Task: estimate the HSE06 result for gamma-Si3N4 (Fd-3m) (+3% biaxial strain in the (111) plane).
Answer: calculated minimum direct band gap 3.995 eV, median optical transition energy 11.59 eV, strain energy per atom 37.49 meV/atom and average in-plane stress (tensile positive) 23.33 GPa
When unstrained Si3N4 (cubic spinel, Fd-3m) is measured, the band gap is 4.8 eV (powder, soft X-ray absorption and emission spectroscopy).